Computed values

| Formula | Symmetry | Case | Functional | Remark | Result | experiment |
|---|---|---|---|---|---|---|
| orthorhombic BaSrPdAg₃Ga₄ | I2₁2₁2₁ | - | hybrid DFT (HSE06) | - | calculated VBM–CBM gap 0.00 eV | - |
| (112̄0)-oriented rhombohedral LaRuCo₂ surface | R3m | 8.3 Å thin film | r2SCAN+rVV10 | - | net spin moment 1.04 μB per atom | - |
| tetragonal GdPd₂O₄ | I4₁/a | neutral vacancy on the O sublattice, 28-atom cell, chemical potentials of the pure elements | hybrid DFT (HSE06) | doubtful: it includes the strain energy of another functional's geometry | E_form 1.73 eV | - |
| La3Sn4Bi | I4/mcm | Mg substituting for Sn, 1 in 16 | DFT (r2SCAN) | - | cell parameter a 8.792 angstrom; lattice constant c 12.59 angstrom; average distance from the dopant site to its 9 nearest neighbors 3.333 angstrom; relative change in volume per atom -0.289 % | - |
| Ba2Rh | P42/mnm | neutral O interstitial, 24-atom cell | HISS | - | mean density of states in a window of roughly ±0.4 eV centred on E_F 0.606 states/eV per atom | - |
| Cs2KRbSe6 | Cm | - | PET-OMAD-S (machine-learned potential) | - | heat of formation -0.82 eV per atom | - |
| tetragonal CrCoNi₂ | P4/mmm | - | DFT (r2SCAN) | - | net spin moment 0.97 μB per atom | - |
| (010)-oriented monoclinic Sr₆S₅Se surface | C2/m | 6.4 Å thin film | DFT (PBEsol) | - | calculated minimum vertical band gap 1.291 eV | - |
| (112̄0)-oriented C40 vanadium disilicide surface | - | 7.5 Å thin film | r2SCAN+D3(BJ) | - | specific surface energy 2.82 J m-2 | - |
| tetragonal HfZrPtAu | P4mm | - | DFT (PBEsol) | - | incompressibility 158 GPa | - |
| delafossite ScCuO₂ | R3̄m | - | mBJ | - | calculated maximum gap around the Fermi energy 2.324 eV; calculated E_gap (HOMO-LUMO) 2.324 eV | optical gap = 3.88 eV (3-layer polytype, powder, UV-vis absorption spectra) |
| rhombohedral Ti₂VMoC₄ | R3m | Al-on-Ti substitution (site 1 of 2), 1 of 8 replaced | DFT (r2SCAN) | doubtful: the cells may differ in a second way, such as a distortion that only some of them made, so their differences needn't come from the stated change | mean density of states in a window of roughly ±0.4 eV centred on E_F 0.323 states/eV per atom | - |
| (110)-oriented tetragonal MgY₂Au surface | P4/mmm | 5.2 Å thin film | HISS+SOC | - | E_vac − E_F 3.45 eV | - |
| tetragonal TaCu₃ | P4/mmm | Ag-on-Cu substitution (13-fold site), 1 of 24 replaced | hybrid DFT (HSE06) | - | mean density of states in a window of roughly ±0.4 eV centred on E_F 0.483 states/eV per atom | - |
| tetragonal HfTi₂C₂N | I4mm | neutral H at an interstitial site, calculated in a cell of 30 atoms | r2SCAN+SOC | - | mean density of states in a window of roughly ±0.4 eV centred on E_F 0.257 states/eV per atom | - |
| orthorhombic Mg₃ZnO₄ | Imm2 | - | HISS | - | calculated VBM–CBM gap 5.16 eV | - |
| monoclinic Na₂NiPbO₄ | P2/m | neutral antisite Pb on the Ni sublattice, 32-atom cell, chemical potentials of the pure elements | DFT (PBEsol) | - | E_form 0.52 eV | - |
| orthorhombic Sr₂CdAs₂ | Cmc2₁ | Sn-on-As substitution (6-fold site), 1 of 12 replaced | hybrid DFT (HSE06) | - | calculated maximum gap around the Fermi energy 0.513 eV; calculated E_gap (HOMO-LUMO) 0.335 eV; total spin magnetic moment of the cell 1 Bohr magnetons; largest atomic spin magnetic moment 0.282 Bohr magnetons | - |
| ScBN2 | P3m1 | (11-20) surface, 4.6 Å film | DFT (LDA) | - | electron affinity χ 2.30 eV | - |
| Sr-åkermanite (Sr2MgSi2O7) | P-421m | - | mBJ | - | m_e* 0.54 mₑ | - |
| monoclinic MgZnSe₂ | Cm | - | MACE-MPA-0 (machine-learned potential) | - | V/N 25.4 A^3/atom | - |
| corundum-type dititanium trioxide | - | Pb-on-Ti substitution, 1 of 16 replaced | r2SCAN+SOC | doubtful: the average over energy may be far from the value at the Fermi level itself, and can even change the other way | mean density of states in a window of roughly ±0.4 eV centred on E_F 0.467 states/eV per atom | - |
| (112̄0)-oriented trigonal K₃Cl₂I surface | P3̄m1 | 11.4 Å thin film | DFT (PBEsol) | - | calculated minimum vertical band gap 3.651 eV | - |
| tetragonal SrRhGe₂Si | I4mm | neutral Rh self-interstitial, calculated in a cell of 25 atoms | hybrid DFT (HSE06) | - | mean density of states in a window of roughly ±0.4 eV centred on E_F 0.333 states/eV per atom | - |
| triclinic La₆Sn₂Te₃S | P1̄ | - | DFT (PBEsol) | - | mean density of states in a window of roughly ±0.4 eV centred on E_F 0.444 states/eV per atom | - |
| tetragonal Fe₂AlSi | P4/mmm | Cu-on-Fe substitution, 1 of 16 replaced | SOGGA | doubtful: it includes the strain energy of another functional's geometry | substitutional energy 0.81 eV | - |
| tetragonal Sc₂VO₅ | I4̄ | - | hybrid DFT (HSE06) | doubtful | calculated maximum gap around the Fermi energy 1.890 eV | - |
| trigonal Li₂TeCl₆ | P3̄1m | 2D sheet, 3-layer | HSE06+D3 | - | cleavage energy 0.15 J m-2 | - |
| cubic K₂MnI₆ | Fm3̄m | - | DFT (r2SCAN) | - | ρ 4.194 g/cc; avg. NN distance r_NN 2.997 angstrom; cell parameter a 11.23 angstrom; average distance between each I atom and its closest neighbour 2.719 angstrom | - |
| Cu2ZnGaTe4 | I-42m | In substituting for Zn, 1 in 4 | DFT (PBEsol) | - | mean density of states in a window of roughly ±0.4 eV centred on E_F 0.369 states/eV per atom | - |
| MgLaSn | P-62m | - | DFT (LDA) | - | mean density of states in a window of roughly ±0.4 eV centred on E_F 0.753 states/eV per atom | - |
| rhombohedral SnGe₅Si₈ | R3m | neutral H at an interstitial site, calculated in a cell of 42 atoms | optPBE-vdW | - | mean density of states in a window of roughly ±0.4 eV centred on E_F 0.077 states/eV per atom | - |